Calculated properties

[HSE06] fergusonite lanthanum orthoniobate (space group C2/c), Ru-for-Nb substitution (RuNb), 12.5% Ru-doped (remark: doubtful): computed maximum bandgap in the neighbourhood of the Fermi energy = 2.091 eV; vs lab value: undoped LaNbO4 (monoclinic fergusonite, C2/c): band gap = 4.35 eV (powder, UV-vis diffuse reflectance)
[HSE12] Mg2Zn5FeSe4Te4 (space group Cm), close pair: computed maximum bandgap in the neighbourhood of the Fermi energy = 1.950 eV, computed HOMO-LUMO energy gap ΔE_HL = 1.950 eV, total spin magnetic moment of the cell = 8 μ_B, maximum atom-resolved spin moment = 3.634 μ_B
[DD-PBE0] NaScPb2O6 (space group R3), In substituting for Pb (site 1 of 2), 1 in 6: computed maximum bandgap in the neighbourhood of the Fermi energy = 0.903 eV, computed HOMO-LUMO energy gap ΔE_HL = 0.594 eV, total spin magnetic moment of the cell = 1 μ_B, maximum atom-resolved spin moment = 0.286 μ_B
[HSE06] As1 Br6 Cs2 Na1 (space group Fm-3m), neutral Cu interstitial defect (Cu_{i}), 30-atom supercell (remark: doubtful): computed maximum bandgap in the neighbourhood of the Fermi energy = 1.557 eV
[HSE06] K3CoN6O12 (space group Fm-3): computed maximum bandgap in the neighbourhood of the Fermi energy = 4.585 eV, computed HOMO-LUMO energy gap ΔE_HL = 4.585 eV
[r²SCAN] Ga1 O2 P1 S2 (space group P1), neutral Cu interstitial defect (Cu_{i}), 36-atom supercell: computed maximum bandgap in the neighbourhood of the Fermi energy = 0.930 eV, computed HOMO-LUMO energy gap ΔE_HL = 0.577 eV
[r²SCAN] Ge1 N3 Y1 Zn1 (space group Cc), neutral N-site vacancy (VN) (next to 1 Ge, 2 Y and 1 Zn), 36-atom supercell: computed maximum bandgap in the neighbourhood of the Fermi energy = 1.262 eV, computed HOMO-LUMO energy gap ΔE_HL = 0.516 eV
[HSE06] Ga1 In1 Se3 Te1 Zn1 (space group P1), neutral Se self-interstitial (Se_{i}), 35-atom supercell: computed maximum bandgap in the neighbourhood of the Fermi energy = 1.883 eV, computed HOMO-LUMO energy gap ΔE_HL = 1.883 eV